Simulation summary

We ran LDA on hafnium vanadium tin selenide (Hf2VSnSe8) (space group P-3m1) and found that its N(E) within ~0.4 eV of EF is 0.339 states/eV per atom, its spin polarization around the Fermi energy is 50.89 % and its maximum local spin moment is 1.180 Bohr magnetons.
We ran PBE on HgSSnTe (space group R3m) (remark: without LO-TO splitting) and found that its highest phonon wavenumber at q = 0 (without LO–TO splitting) is 200 cm⁻¹.
When K3InF6 (space group Fm-3m) is calculated with r2SCAN, the mean atomic volume is 18.6 Å3/atom. As measured, K3InF6 (Fd-3) has a volume of 17.36 Å³/atom (diffraction).
When 1T-HfSe2 is calculated with rev-vdW-DF2, the mean atomic volume is 25.3 Å3/atom.
When As2MgO6 (space group P4_2/mnm) is calculated with PBEsol, the calculated lowest direct bandgap is 0.675 eV.
We ran PBE on wurtzite AlSb (remark: without LO-TO splitting) and found that its highest phonon wavenumber at q = 0 (without LO–TO splitting) is 311 cm⁻¹. Measurements on AlSb (F-43m) find a highest zone-centre phonon of 319 cm⁻¹ (infrared reststrahlen reflectivity).
We ran r2SCAN on ordered Zr0.25Hf0.75Si (space group Pm) and found that its ρ_calc is 8.984 g/cc and its mean distance to the closest neighbouring atom is 2.581 Å.
When Mg3P4Sb2 (space group P-43m) (+1.2% (001) biaxial strain) is calculated with r2SCAN, the lowest zone-center optical phonon frequency (negative if imaginary) is 75.05 cm⁻¹.
When intermetallic MoFe2Al (space group I4/mmm) (+1.5% (001) biaxial strain) is calculated with PBEsol, the a-axis length is 4.200 Å, the c is 5.629 Å, the ρ_calc is 7.847 g/cc, the mean distance to the closest neighbouring atom is 2.528 Å, the minimum first-shell distance around Fe is 2.528 Å and the longest Fe–X distance (X = first-shell neighbor) is 2.528 Å.
When ordered Na0.5Li0.5BiO3 (space group R3) is calculated with PBEsol, the conduction-band effective mass is 0.53 m_0.
We ran PBE on PbSSnTe (space group R3m) (+2.4% (0001) biaxial strain) and found that its calculated lowest direct bandgap is 0.262 eV.
We ran PBEsol on tungsten selenide (WSe3) (space group P4/nmm) (remark: doubtful: it includes the strain energy of another functional's geometry) and found that its formation energy per atom is 0.26 eV/atom.
We ran PBEsol on gallium aluminum nitride (Ga5AlN6) (space group P31m) (+1.5% (0001) biaxial strain) and found that its mean atomic volume is 11.5 Å3/atom.
When CoPtAl2 (space group P4/mmm) (at 6 GPa) is calculated with PBEsol, the a-axis length is 2.937 Å, the c is 5.781 Å, the ρ_calc is 10.25 g/cc, the mean distance to the closest neighbouring atom is 2.496 Å and the average nearest-neighbor distance at the 8-coordinate Pt site is 2.604 Å.
We ran HSE06@PBE on ordered Pb4CdS2.5Te2.5 (space group Cm) and found that its calculated lowest direct bandgap is 1.359 eV.
When ordered CrW0.5Mo0.5N2 (space group P3m1) (+0.8% (0001) biaxial strain) is calculated with LDA, the mean atomic volume is 8.9 Å3/atom.